Calculations on Sn2GeTe3 [Cmc21, #36] with HSE06 yield a theoretical bandgap of 0.70 eV.

Calculations on chalcopyrite ZnGeN2 with DD-RSH-CAM with spin-orbit coupling yield a theoretical bandgap of 3.48 eV. In experiments on ZnGeN2 (Pna21), the band gap is 3.2 eV.

Calculations on KVMo2Se6 [P-62m, #189] with HSE06 yield a theoretical bandgap of 1.42 eV.

Calculations on YAgMgTe3 [R3m, #160] with r²SCANh yield a theoretical bandgap of 2.08 eV.

With DD-RSH-CAM, we obtain for AlVO4 [P-1] a theoretical bandgap of 6.61 eV.

With HSE06, we obtain for Rb2Al6Ge2Sb3As [Pm] a theoretical bandgap of 0.33 eV.

With HSE06, we obtain for PtS2 [P-3m1] a theoretical bandgap of 0.58 eV. Measurements on it find a band gap of 0.95 eV (layer-type structure).

With HSE06, we obtain for In2MoO6 [P321] a theoretical bandgap of 3.38 eV.

With r²SCAN+rVV10, we obtain for Bi(PO3F)(IO3) [P21/c, #14] a theoretical bandgap of 3.89 eV.

Calculations on YCu2O4 [C2/c, #15] with r²SCAN+U yield a theoretical bandgap of 0.77 eV.

With r²SCAN+rVV10, we obtain for Pb10Hf3Sn7O30 [R3, #146] a theoretical bandgap of 3.30 eV.

With HSE06+D3, we obtain for ScIrSeS2 [Pnma, #62] a theoretical bandgap of 1.81 eV.

Calculations on Ba2HgF6 [P-3m1, #164] with r²SCAN0 yield a theoretical bandgap of 6.38 eV.

With HSE06, we obtain for PdCl2 [Pnnm, #58] a theoretical bandgap of 2.40 eV.

Calculations on Bi2O2Te [I4/mmm, #139] with HSE06 yield a theoretical bandgap of 0.30 eV.

With r2SCAN, we obtain for SmGaSb2 [C2221, #20] (remark: 4f levels left out) a theoretical bandgap of 0.00 eV.

Calculations on Mg2AlVN4 [I-4] with HSE06 yield a theoretical bandgap of 3.84 eV.

With HSE06, we obtain for InS [Pnnm, #58] a theoretical bandgap of 2.35 eV. In the lab, it shows a band gap of 1.9 eV (orthorhombic).

Calculations on YGeSbTe4 [Pnma] with HSE06 yield a theoretical bandgap of 0.80 eV.

With HSEsol, we obtain for BaHfP2 [I-42d, #122] a theoretical bandgap of 1.56 eV.

Calculations on chalcopyrite AgGaSe2 with DD-r²SCANH with spin-orbit coupling yield a theoretical bandgap of 1.57 eV. When it is measured, the band gap is 1.7 eV (optical absorption edge).

Calculations on Ca(OH)Br [P63mc, #186] with HSE06 yield a theoretical bandgap of 5.59 eV.

Calculations on AlH2SI3 [P21, #4] with HSE06 yield a theoretical bandgap of 4.40 eV.

Calculations on Mg2SeS [P-4m2, #115] with r2SCAN yield a theoretical bandgap of 3.47 eV.

Calculations on TiZn3Si [P4/nmm] with r2SCAN yield a theoretical bandgap of 0.00 eV.

With HSE06, we obtain for MgZn4S5 [I-4] a theoretical bandgap of 3.59 eV.

With HSE06, we obtain for RaGe4O9 [P-6c2, #188] a theoretical bandgap of 4.79 eV.

Calculations on LuCuMgTe3 [R3m] with r2SCAN yield a theoretical bandgap of 1.09 eV.

With HSE06, we obtain for In2TeO6 [P312, #149] a theoretical bandgap of 2.70 eV.

Calculations on Ca6FeN5 [Pbcm, #57] with HSE06 yield a theoretical bandgap of 1.45 eV.

With HSE06, we obtain for BeAlON [R3m, #160] a theoretical bandgap of 5.45 eV.

Calculations on ZnSnF6 [R-3, #148] with DD-r²SCANH with spin-orbit coupling yield a theoretical bandgap of 9.95 eV.